- kesterite Cu2CdSnSe4 (I-4): DFT-HSE06 cell volume per atom 24.9 Å³/atom; vs experimental value: Cu2CdSnSe4 (I-42m): volume 24.26 Å³/atom (diffraction)
- HfCr2N (Cm): DFT (LDA) degree of spin polarisation around EF 4.79 %, maximum atom-resolved spin moment 1.887 Bohr magnetons
- Ni2PtSi (I-4m2), in the PtNi2Ga lattice: DFT-r2SCAN net magnetization 0.00 μ_B/atom
- CNTi2 (C2/m): DFT-PBEsol cell volume per atom 9.6 Å³/atom
- VSn2PtS8 (P2/m), -2.4% uniaxial strain along [100]: r2SCAN+rVV10 cell volume per atom 20.6 Å³/atom
- Mg2O8Sb2Sr (R-3): DFT-HSE06 computed band gap 3.74 eV
- In3Se4 (R-3m), at a pressure of 1 GPa: r2SCAN+D3(BJ) cell volume per atom 24.6 Å³/atom
- CaLaAuGa (F-43m): DFT-r2SCAN cell volume per atom 25.6 Å³/atom
- BaBiBrCa (R-3m), uniaxial strain ∥ [1-100]: -3%: DFT-PBEsol cell volume per atom 37.9 Å³/atom
- Br6Cs2KV (Fm-3m), ferromagnetic: DFT-PBEsol formation energy per atom -1.56 eV/atom
- BaHfSb2O8 (C2/m): mBEEF (remark: doubtful) reciprocal of the direction-averaged inverse hole effective mass 4.015 m0
- CuOs2Rh5 (I4/mmm): DFT (LDA) (remark: doubtful: it includes the strain energy of another functional's geometry) formation energy per atom 0.18 eV/atom
- Ti4Mo3 (Cm): DFT-PBEsol lowest zone-center optical phonon frequency (negative if imaginary) 117.8 1/cm
- LaNiO3 (Imma): PBEsol+DMFT highest long-lived on-site d-electron moment in the paramagnetic (PM) phase 0.545 Bohr magnetons, max. instantaneous d moment 1.343 Bohr magnetons, m*/m_band 2.647
- AlPd7 (I4/mmm): EAM (force field) (remark: without LO-TO splitting) highest optical phonon frequency at Γ 274 1/cm
- AlN (F-43m), at a pressure of 9 GPa: G0W0+BSE refractive index at 589 nm including excitonic effects 2.171; vs experimental value: AlN (phase not stated) at ambient pressure: refractive index 2.2 (single crystal, approximate, nearly constant over 400-600 nm)
- MnNiSb2 (P-3m1): DFT-PBEsol (remark: not the ground state) cell volume per atom 17.7 Å³/atom
- Hg3STe3Zn (R3m), under +5.4% shear between [11-20] and [0001]: DFT-PBEsol total energy per atom referenced to zero strain 2.809 meV per atom, shear stress component 0.569 GPa
- PbTe2Zn (R-3m), at a pressure of 0.5 GPa: DFT-r2SCAN cell length a 4.281 angstrom, cell parameter along the c axis 21.55 angstrom, ρ 7.686 g/cm3, average nearest-neighbor distance 2.984 angstrom, shortest center-to-vertex distance in the Te coordination polyhedron 2.906 angstrom, distance from Te to its farthest first-shell neighbor 3.220 angstrom
- Zr2Pd2InP (I-42d), +2.25% biaxial strain in the (100) plane: DFT (LDA) cell volume per atom 19.2 Å³/atom
- MgTe (P42/mnm), uniaxial strain ∥ [100]: +1%: DFT-PBEsol median ħω of optical transitions 4.904 eV, total energy per atom referenced to zero strain 0.101 meV per atom, σ (uniaxial, tension positive) 0.122 GPa
- S2SeTeZn4 (Pm), (001)-plane biaxial strain: -2.4%: evGW0@r2SCAN computed band gap 1.98 eV
- MgNi4Y (F-43m), uniaxial strain ∥ [110]: +1%: DFT-r2SCAN density of electronic states g(E) within roughly 0.2 eV on either side of the Fermi level 0.762 states/eV per atom, total energy per atom referenced to zero strain 0.636 meV per atom, σ (uniaxial, tension positive) 1.591 GPa
- Al5Fe6Ga3 (Pm): DFT-HSE06 computed band gap 0.00 eV